DFT results

Task: estimate the PBE result for hexagonal BaLi2 (P6/mmm).
Answer: mean density of states in a window of roughly ±0.2 eV centred on EF 0.736 states/eV per atom, mean Fermi velocity ⟨vF⟩ 4.380 10⁵ m/s, intraband plasma frequency ωp (isotropic average) 3.355 eV, in-plane Drude plasma frequency 3.599 eV, intraband plasma energy for polarisation parallel to the c axis 2.803 eV and direction-averaged ρλ 21.24 10⁻¹⁶ Ω m²

Task: estimate the HSE06 result for trigonal Ge3Si5 (P3m1) (-1.5% biaxial strain in the (0001) plane, other dimensions held).
Answer: computed direct band gap 1.506 eV

Q: What does WC give for orthorhombic AlO4Ta (Pbcn) (remark: doubtful: it includes the strain energy of another functional's geometry)?
A: The ΔEf is -3.0 eV atom⁻¹.

Q: What does r2SCAN give for monoclinic GeNiPdSi (Pm) (+4.5% biaxial strain in the (001) plane)?
A: The mean density of states in a window of roughly ±0.2 eV centred on EF is 0.248 states/eV per atom.

Q: What does PBE give for cubic BaCd4La (F-43m) (+1.5% uniaxial strain along [001])?
A: The mean density of states in a window of roughly ±0.2 eV centred on EF is 0.695 states/eV per atom.

Task: estimate the MACE-MPA-0 (machine-learned potential) result for LiScS2 (P-6m2).
Answer: V/N 21 Å^3/atom

Q: What does PBE give for hexagonal Co6MoNb (P-6m2) (-1.2% uniaxial strain along [11-20])?
A: The net spin moment is 0.2 μ_B/atom.

Q: What does LDA give for cubic Ga2MnSi (Fm-3m) (on the lattice of Ni2MnSi)?
A: The net spin moment is 0.0 μ_B/atom.

Q: What does RPBE give for tetragonal Al2InO6Sc (I-42m)?
A: The V/N is 10 Å^3/atom.

Q: What does SevenNet-0 (machine-learned potential) give for fluorite-type CoSi2 (Fm-3m) (+2% uniaxial strain along [111], other dimensions held)?
A: The wavenumber of the lowest-lying optical phonon at the Brillouin zone centre (negative if imaginary) is 202.0 1/cm.

Task: estimate the PBEsol result for trigonal Ir3ReRu4 (P3m1) (-1% biaxial strain in the (11-20) plane).
Answer: lattice strain perpendicular to the (11-20) planes 0.696 %

Q: What does HSE06 give for AgPS3 (C2/m)?
A: The computed band gap is 2.3 eV.

Q: What does PBEsol give for rhombohedral AlGaNd2O6 (R-3) (+3% biaxial strain in the (0001) plane)?
A: The net spin moment is 0.6 μ_B/atom.

Q: What does PET-OMAD-S+D3(BJ) (machine-learned potential) give for monoclinic Ge5P6Si (Cm) (+2.4% uniaxial strain along [100])?
A: The ΔE vs. the undeformed cell is 1.550 meV per atom and the σ (uniaxial, tension positive) is 1.117 GPa.

Q: What does MS2 give for trigonal AlP2Sc (P3m1)?
A: The effective mass of electrons is 0.82 m_0.

Q: What does PBE give for monoclinic CuZr (Cm) (+1.5% biaxial strain in the (001) plane, other dimensions held)?
A: The mean density of states in a window of roughly ±0.2 eV centred on EF is 1.087 states/eV per atom, the ΔE vs. the undeformed cell is 5.533 meV per atom and the direction-averaged in-plane stress σip (positive for tension) is 3.626 GPa.

Task: estimate the PBEsol result for hexagonal CaPt5 (P6/mmm).
Answer: V/N 18 Å^3/atom

Task: estimate the PBE result for A15 AlV3 (spins ferromagnetic).
Answer: lattice parameter along the a axis 4.815 Å, calculated density 5.348 g/cc and ⟨dNN⟩ 2.479 Å
Experiment gives AlV3 (Pm-3n) a = 4.83 Å (X-ray powder diffraction).

Q: What does r²SCAN+rVV10 give for Ca2BiTaO6 (Pmm2) (remark: doubtful)?
A: The hole conductivity effective mass (directional harmonic mean) is 1.213 m_0.

Q: What does MACE-MPA-0 (machine-learned potential) give for orthorhombic Cd3In2Pt3 (Pmm2) (-1.5% uniaxial strain along [010])?
A: The ΔE vs. the undeformed cell is 1.048 meV per atom and the σ (uniaxial, tension positive) is -1.242 GPa.

Q: What does PET-MAD-S 1.6 (machine-learned potential) give for trigonal Hg2SSe (P3m1) (+1.5% uniaxial strain along [0001])?
A: The V/N is 28 Å^3/atom.

Task: estimate the PBE+D3(BJ) result for monoclinic H4MgO4Zn (P2/m).
Answer: lattice parameter along the a axis 4.571 Å, unit cell dimension b 3.183 Å, cell parameter along the c axis 5.508 Å, calculated density 3.268 g/cc, ⟨dNN⟩ 1.200 Å and interaxial angle β in the conventional cell 90.07 °

Task: estimate the HSE06@PBE result for Zn2As2O7 (C2/m).
Answer: computed band gap 3.7 eV

Task: estimate the PBE+D3 result for cubic In3La (Pm-3m).
Answer: V/N 27 Å^3/atom

Task: estimate the GFN1-xTB (tight binding) result for zinc-blende AsIn (+0.75% uniaxial strain along [111]) (remark: without LO-TO splitting).
Answer: highest Γ-point phonon frequency 227 1/cm
Experimentally, unstrained AsIn (F-43m) has a highest zone-centre phonon of 217 cm⁻¹ (at room temperature, by Raman scattering).

Q: What does PBEsol give for trigonal CdMoO6Si (P312) (+3.6% uniaxial strain along [1-100], other dimensions held)?
A: The ⟨dNN⟩ is 1.873 Å, the shortest bond length from Cd to its first coordination sphere is 2.313 Å and the distance from cadmium to the furthest atom in its first coordination sphere is 2.401 Å.

Q: What does PBE give for rutile F2Mg (-1.5% biaxial strain in the (001) plane)?
A: The ΔE vs. the undeformed cell is 3.428 meV per atom and the direction-averaged in-plane stress σip (positive for tension) is -2.784 GPa.

Task: estimate the PBEsol result for tetragonal AlCuReZn (P4mm) (at 8 GPa).
Answer: computed band gap 0.0 eV

Q: What does PBEsol give for hexagonal NZr (P63/mmc) (+1% uniaxial strain along [0001], other dimensions held)?
A: The wavenumber of the lowest-lying optical phonon at the Brillouin zone centre (negative if imaginary) is 174.9 1/cm.

Task: estimate the optB88-vdW result for trigonal MoSe2Te2W (P3m1).
Answer: V/N 24 Å^3/atom

Q: What does PBE give for half-Heusler HfNiSi (-1.5% biaxial strain in the (001) plane)?
A: The wavenumber of the lowest-lying optical phonon at the Brillouin zone centre (negative if imaginary) is 239.4 1/cm.

Q: What does PBE+D3(BJ) give for tetragonal Ca2SeTe (P4mm) (P4mm order with 50% unlike pairs)?
A: The energy per atom referenced to the P4/nmm atomic arrangement is 5.206 meV per atom.